{"compound": "Cs2SeN2", "space_group": "#166", "method": "HSE06", "volume [Å^3/atom]": 32.3}
{"compound": "Al3Fe2Mn", "space_group": "#123", "system": "12 GPa", "method": "HSE06", "remark": "doubtful: the run may have ended in a false, metastable or unconverged electronic or spin state", "lowest optical phonon frequency at Γ (imaginary shown as negative) [cm⁻¹]": -157.0}
{"compound": "thortveitite-type scandium disilicate", "system": "biaxially strained by +2.4% in the (001) plane, cell otherwise fixed", "method": "HSE06+BSE", "binding energy of the lowest zero-momentum exciton [eV]": 1.186, "optical gap (lowest bright exciton) [eV]": 5.463, "real part of the complex refractive index at 589 nm with excitonic effects": 1.876, "experiment": "unstrained Sc2Si2O7 (thortveitite, C2/m): refractive index = 1.809 (single crystal, at 589 nm, greatest principal value)"}
{"compound": "HfO2", "space_group": "Pca21", "system": "-4.5% uniaxial strain along [001]", "method": "PET-MAD-S 1.6 (machine-learned potential)", "volume [Å^3/atom]": 10.8, "experiment": "unstrained HfO2 (P21/c): volume = 11.53 Å³/atom (diffraction)"}
{"compound": "Mn3CrMo2", "space_group": "#166", "system": "under biaxial strain of +1% in the (0001) plane", "method": "BLYP", "electronic DOS in a window of about ±0.2 eV centered on the Fermi energy [states/eV per atom]": 1.535, "strain energy [meV per atom]": 2.589, "mean in-plane stress σ_∥ (positive = tensile) [GPa]": 3.494}
{"compound": "ZnBeB", "space_group": "#216", "method": "vdW-DF2", "volume [Å^3/atom]": 10.6}
{"compound": "rubidium tellurite (Rb2TeO3)", "space_group": "#150", "system": "biaxially strained by +1.5% in the (0001) plane, cell otherwise fixed", "method": "HSE06", "calculated bandgap energy [eV]": 4.78}
{"compound": "trigonal barium disilicide", "system": "uniaxially strained by +2.4% along [0001], zero transverse strain", "method": "PBEsol", "lowest optical phonon frequency at Γ (imaginary shown as negative) [cm⁻¹]": 136.8}
{"compound": "HfCdF6", "space_group": "#225", "method": "PBEsol", "volume [Å^3/atom]": 18.7}
{"compound": "Cs2SeI4", "space_group": "#139", "system": "under biaxial strain of -1.2% in the (001) plane", "method": "r²SCAN+D3(BJ)", "calculated direct gap E_g,dir [eV]": 1.785}
{"compound": "MnP-type platinum silicide", "system": "shear strain of +6.75% between the [010] and [100] directions", "method": "HSE06", "calculated bandgap energy [eV]": 0.00, "experiment": "unstrained PtSi (B31, Pnma): band gap = 0 eV (a metal, no gap)"}
{"compound": "InTiHf3", "space_group": "#44", "method": "MACE-MPA-0 (machine-learned potential)", "lowest optical phonon frequency at Γ (imaginary shown as negative) [cm⁻¹]": 52.85}
{"compound": "chromium tetraboride (CrB4)", "space_group": "#71", "system": "under biaxial strain of -1.6% in the (001) plane", "method": "PBEsol", "lowest optical phonon frequency at Γ (imaginary shown as negative) [cm⁻¹]": 440.8}
{"compound": "ScGaK2O4", "space_group": "#10", "method": "LDA", "remark": "doubtful: it includes the strain energy of another functional's geometry", "formation enthalpy [eV atom⁻¹]": -2.57}
{"compound": "InGaZnO4", "space_group": "R3m", "system": "-1.5% uniaxial strain along [11-20]", "method": "r2SCAN", "volume [Å^3/atom]": 11.6}
{"compound": "GaCa5", "space_group": "#123", "method": "HISS", "calculated bandgap energy [eV]": 0.00}